Calculated properties

Formula  Symmetry  Case  Functional  Result  experiment
V₆Ti₂C₄AsP₃  Cm  -  DFT-r2SCAN  length of lattice vector a 22.82 Å; unit cell dimension b 3.102 Å; c-axis lattice parameter 5.377 Å; volumetric mass density 5.543 g/cm³; average nearest-neighbor distance 2.167 Å; lattice parameter β (conventional cell) 103.6 deg  -
H₃S₂  P1  -  rev-vdW-DF2  B_0 8 GPa  -
PdCoAs  Pnma  -  DFT-PBEsol  cell volume per atom 13.2 Å³/atom  -
Ne  Im3̄m  at 2 GPa  HSE06+D3  average electron effective mass 0.73 m₀  Ne (solid, Fm-3m) at ambient pressure: electron mass 0.5 m_e (from Wannier series of methyl iodide impurity, impurity absorption spectra)
Ga₃Y₂  Cmcm  -  DFT-PBEsol  cell volume per atom 21.5 Å³/atom  -
Ga₂Co₂Lu  I4/mmm  -  PET-OMat-S (machine-learned potential)  elastic constant C44 39.57 GPa; Poisson's ratio (Voigt–Reuss–Hill average) 0.342; longitudinal wave speed c_L in a polycrystal 4.334 km s⁻¹; polycrystalline transverse sound velocity 2.123 km s⁻¹; Debye temperature from elastic constants 282.7 K  -
SnIBr₂  C2/m  -3% biaxial strain in the (001) plane, other dimensions held  GLLB-SC  calculated band gap 3.40 eV  -
rhombohedral Al₄C₃  -  -  DFT-PBEsol  cell volume per atom 11.5 Å³/atom  volume 11.42 Å³/atom (diffraction)
Cu₂LuMg  Amm2  -  MACE-MPA-0 (machine-learned potential)  lowest zone-center optical phonon frequency (negative if imaginary) 85.37 cm-1  -
FeCo₃  Pmmn  -  DFT-PBEsol  cell volume per atom 10.6 Å³/atom  -
Sb₂Se₂Te  R3̄m  at 1 GPa  TPSSh  calculated band gap 0.62 eV  -
NiBeMg₅Se₈  Immm  -  DFT-PBEsol  lowest zone-center optical phonon frequency (negative if imaginary) -171.7 cm-1  -